Calculated properties

Fe2 H3 Mo2 O10 (P-1) was studied in r²SCAN+U, where its computed min. direct gap equals 1.23 eV.

Within r²SCAN+U, Fe1 O7 Ru1 Sr3 (I4mm) is found to have a volume of 13.2 A^3/atom.

Within DFT-r2SCAN, Tc1 Ti3 (Fm-3m) (no spin) is found to have a bulk modulus B of 156 GPa.

Ag1 Bi1 Cd2 Se4 (P3m1) was studied in DFT-r2SCAN, where its net magnetization equals 0.00 Bohr magnetons per atom.

Tl2TiO3 (Cmcm) was studied in DFT-PBE, where its ρ_calc equals 6.65 g/cm^3, its formation energy with respect to competing phases equals -71 meV/atom and its cohesive energy Ec equals 5.02 eV/atom.

cubic CsK₂Sb was studied in an optimally tuned hybrid (PBE-based), where its tuned fraction of short-range exact exchange equals 31.6 % and its spread of the WF selected for tuning equals 4.82 Å².

Within r²SCAN0, delta-K₃AlF₆ is found to have an E_f of -3.50 eV/atom. In experiments on K3AlF6 (I41/a), the formation enthalpy is -3330 kJ/mol (298 K, thermochemical tables).

Within an optimally tuned hybrid (PBE-based, with a spin-orbit correction), Rb3 S4 Ta1 (I-43m) is found to have a computed lowest direct band gap minus fundamental band gap from the optimally tuned hybrid of 0.00 eV.

Within DFT-HSE06, K9 Sb7 Y4 (R3m) is found to have a computed E_gap of 1.08 eV.

Within DFT-PBE, NiWO4 (P2/c) is found to have a net magnetization of 0.00 Bohr magnetons per atom.

B1 C1 Zr1 (Cmcm) was studied in DFT-r2SCAN, where its net magnetization equals 0.00 Bohr magnetons per atom.

Cl6 Li2 W1 (C2/m) was studied in r²SCAN+rVV10 (remark: the magnetic order is undecided), where its maximum on-site magnetic moment equals 1.11 Bohr magnetons, its μ0M equals 0.00 T and its ferromagnetic stabilization energy relative to the lowest competing magnetic order equals -1 meV per magnetic atom.

Within r²SCAN+U, Ba1 Fe2 O8 Si2 (P321) is found to have an E_f of -2.64 eV/atom.

Within r²SCAN+rVV10, P2BrCl7 (P21) is found to have an E_f of -0.74 eV/atom.

Within DFT-HSE06, Ac1 Cl6 Lu1 (C2) is found to have a computed min. direct gap of 6.36 eV.

Within HSEsol, BaTe (Pm-3m) is found to have a computed min. direct gap of 1.60 eV, a ρ_calc of 6.05 g/cm^3 and a formation energy with respect to competing phases of 141 meV/atom. In the lab, BaTe (Fm-3m) shows a density of 5.13 g/cm³ (298 K).

Ac1 Bi2 Cl1 O4 (P4/mmm) was studied in r²SCAN+rVV10, where its static dielectric constant κ equals 38.7.

Within r²SCAN+rVV10, pyrargyrite Ag3SbS3 (R3c) is found to have a volume of 21.9 A^3/atom. Experimentally, it has a volume of 21.91 Å³/atom (diffraction).

Within r²SCAN+U, LiCr2AsO6 (R3) is found to have a computed min. direct gap of 2.40 eV.

Within DFT-PBE, O4 Pb2 Si1 (P-42₁m) is found to have an E_f of -1.78 eV/atom. Measurements on O4 Pb2 Si1 (phase not stated) find a formation enthalpy of -327.39 kcal/mol (298 K, crystalline).

As3 U2 (Pnma) was studied in DFT-PBE, where its net magnetization equals 0.00 Bohr magnetons per atom.

I2 Mn1 (Ibam) was studied in HSE06+D3, where its volume equals 37.0 A^3/atom.

Within DFT-r2SCAN, Al4 Fe1 Ge2 Th2 (I4/mmm) is found to have a net magnetization of 0.00 Bohr magnetons per atom.

Within DFT-r2SCAN, D022-TiGa₃ is found to have a ρ_calc of 6.91 g/cm^3, a formation energy with respect to competing phases of -35 meV/atom, a cohesive energy Ec of 3.70 eV/atom and a D(EF) of 0.33 per eV per atom.

Within DFT-HSE06, Cs1 F5 Pb2 (P-3m1) is found to have a computed min. direct gap of 5.01 eV.

Within DFT-r2SCAN, RbNa2Zn3As3 (P6322) is found to have a net magnetization of 0.00 Bohr magnetons per atom.

Within r²SCAN+U, Cr1 F2 H1 (I4₁/amd) is found to have a computed E_gap of 2.43 eV.

Cd5 In3 O10 Rb2 (Pm) was studied in DFT-r2SCAN, where its net magnetization equals 0.00 Bohr magnetons per atom.

Cs1 Ga1 O3 Rb2 (C2/m) was studied in r²SCAN+rVV10, where its net magnetization equals 0.00 Bohr magnetons per atom.

Ca3 Ge1 Zn5 (Imm2) was studied in DFT-r2SCAN, where its net magnetization equals 0.00 Bohr magnetons per atom.

Ba1 F6 O1 Sc2 (Cmmm) was studied in DFT-HSE06, where its computed min. direct gap equals 6.70 eV.

B2 Co1 O7 Sr2 (P-42₁m) was studied in DFT-r2SCAN, where its ρ_calc equals 4.32 g/cm^3, its formation energy with respect to competing phases equals 98 meV/atom and its cohesive energy Ec equals 5.85 eV/atom.